Simulation summary

[DFT (PBEsol)] ZrVW (P4/nmm, tetragonal): softest optical mode frequency at q = 0 (negative if unstable) = 51.77 cm⁻¹, phonon-limited in-plane resistivity ρab at room temperature = 37.53 μΩ·cm, phonon-induced electrical resistivity in the c direction at room temperature = 67.93 μΩ·cm, electron-phonon coupling constant λ = 1.090, 300 K electron mean free path = 2.229 nm
[DFT-LDA] HfSn₂GeO₈ (Cmm2, orthorhombic): theoretical energy gap = 1.80 eV
[PET-OMAD-S (machine-learned potential)] BaSO₄ (I4₁/amd, tetragonal): volume = 16.0 Å^3/atom; vs experiment: BaSO4 (Pnma): volume = 14.45 Å³/atom (diffraction)
[DFT-LDA] scheelite-type CaMoO₄ (I4₁/a, tetragonal), biaxially strained by +2% in the (001) plane: strain energy per atom = 5.778 meV per atom, average in-plane stress (σxx + σyy)/2 (tensile > 0) = 3.616 GPa
[r2SCAN meta-GGA] ZrNiGe₂ (P4/nmm, tetragonal): electronic density of states near the Fermi level (within about 0.2 eV) = 0.610 states/eV per atom
[WC] WPt2Cu (P4/mmm), +1.5% biaxial strain in the (100) plane, other dimensions held: electronic density of states near the Fermi level (within about 0.2 eV) = 0.478 states/eV per atom, Fermi velocity averaged over the Fermi surface = 5.363 10⁵ m/s
[PET-MAD-S 1.6 (machine-learned potential)] Ga₂B₃As₃Sb₂ (Imm2, orthorhombic): Voigt–Reuss–Hill shear modulus = 64.98 GPa, VRH-averaged elastic modulus E = 157.6 GPa, Voigt-Reuss-Hill Poisson ratio ν_VRH = 0.212, Vickers hardness predicted by an empirical model = 9.812 GPa, polycrystalline P-wave velocity = 5.616 km s⁻¹, polycrystalline transverse sound velocity = 3.394 km s⁻¹
[optB88-vdW] BaAgGaSn₂ (I4̄m2, tetragonal) (remark: doubtful: it includes the strain energy of another functional's geometry): formation enthalpy = -0.35 eV per atom